Computed values

Ga2AlNAs2 in Cm, (010) slab, 7.5 Å slab
functional: HSE06 hybrid DFT
theoretical minimum direct band gap: 2.096 eV

LiBaAlF6 in P312
functional: SCAN+rVV10
theoretical minimum direct band gap: 7.840 eV

KNaTl2O2 in Cm, (010) surface, 7.1 Å film
functional: HISS
theoretical minimum direct band gap: 2.401 eV

CdS in R3m
functional: N12-SX
theoretical minimum direct band gap: 2.275 eV
experiment: CdS (P63mc): band gap 2.4 eV (bulk)

In5GaAs2Sb4 in C2, (100) surface, 20.1 Å film
functional: HSE06 hybrid DFT
theoretical minimum direct band gap: 0.558 eV

WMoSe2Te2 in Cm, sheet, 3 layers
functional: DFT-LDA
theoretical minimum direct band gap: 1.040 eV

CsY2TlSe4 in P-6m2, (11-20) slab, 6.2 Å slab
functional: r2SCAN meta-GGA
theoretical minimum direct band gap: 1.912 eV

ordered Mg0.5Cd0.5O in Pmmn, (010) slab, 9.0 Å slab
functional: HSE06 hybrid DFT
theoretical minimum direct band gap: 3.007 eV

CsHIF7 in P-1, (010) slab, 15.5 Å slab
functional: HSEsol+SOC
theoretical minimum direct band gap: 5.952 eV

In2B2PAs3 in Cm, (010) surface, 7.5 Å film
functional: HSE12s
theoretical minimum direct band gap: 0.945 eV

BaIrAlO6 in P312, (11-20) surface, 7.6 Å film
functional: HSEsol
theoretical minimum direct band gap: 1.040 eV

Rb4OBr2 in I4/mmm, (001) slab, 8.5 Å slab
functional: optPBE-vdW
theoretical minimum direct band gap: 0.561 eV

LuTeH in P-6m2, (11-20) slab, 3.9 Å slab
functional: HSE06 hybrid DFT
theoretical minimum direct band gap: 1.544 eV

ZnGeO3 in Pnma
functional: vdW-DF-C09
theoretical minimum direct band gap: 2.061 eV

In2AlBSb4 in Cm, (010) surface, 10.7 Å film
functional: HSE06 hybrid DFT
theoretical minimum direct band gap: 0.905 eV

AuPS2 in Pm, freestanding sheet, 3L
functional: HSEsol
theoretical minimum direct band gap: 1.369 eV

CaGeO3 in C2/c, (001) surface, 8.0 Å film
functional: DFT-LDA
theoretical minimum direct band gap: 2.093 eV

RbAuS2 in P4/mbm, (101) slab, 14.5 Å slab
functional: r2SCAN meta-GGA
theoretical minimum direct band gap: 1.308 eV

FeSbTe in P21/c
functional: DFT (PBEsol)
theoretical minimum direct band gap: 0.456 eV

MgCdZnS3 in P63mc, (10-10) slab, 10.3 Å slab
functional: DFT (PBEsol)
remark: doubtful: the gap is so narrow that the bands may be crossed or inverted
theoretical minimum direct band gap: 0.059 eV

CsCdAs in P4/nmm, (100) slab, 11.5 Å slab
functional: HISS
theoretical minimum direct band gap: 1.041 eV

stishovite (SiO2), (101) slab, 9.0 Å slab
functional: DFT-LDA
theoretical minimum direct band gap: 3.094 eV
experiment: bulk SiO2 (P42/mnm): optical gap 8.75 eV (single crystal, 290 K, optical absorption threshold)

K3In2Br5 in I4/mmm, (110) slab, 9.8 Å slab
functional: HSE06 hybrid DFT
theoretical minimum direct band gap: 2.939 eV

YP5 in P21/m
functional: r2SCAN meta-GGA
theoretical minimum direct band gap: 0.979 eV

BeZnTe2 in P3m1
functional: HSE06 hybrid DFT
theoretical minimum direct band gap: 2.748 eV
harmonic mean of the directional hole effective masses: 0.325 m_0

ordered Ga0.5Al0.5P0.75As0.25 in P3m1, (11-20) slab, 5.8 Å slab
functional: HISS+SOC
theoretical minimum direct band gap: 2.112 eV

WAlO4 in C2/m, (110) surface, 4.8 Å film
functional: HSE03
theoretical minimum direct band gap: 1.936 eV

CaMg5P4 in P-3m1, (11-20) slab, 8.4 Å slab
functional: HSE12s
theoretical minimum direct band gap: 1.913 eV

In2HfO5 in Cmcm
functional: MVS
theoretical minimum direct band gap: 3.670 eV

Mg2TaN3 in C2/c
functional: DFT (PBEsol)
theoretical minimum direct band gap: 2.342 eV

NaCd4P3 in R-3m, (11-20) slab, 10.8 Å slab
functional: sX-LDA
theoretical minimum direct band gap: 0.383 eV

SrAs2O6 in P63/mcm, (10-11) slab, 7.9 Å slab
functional: HSE06 hybrid DFT
theoretical minimum direct band gap: 5.011 eV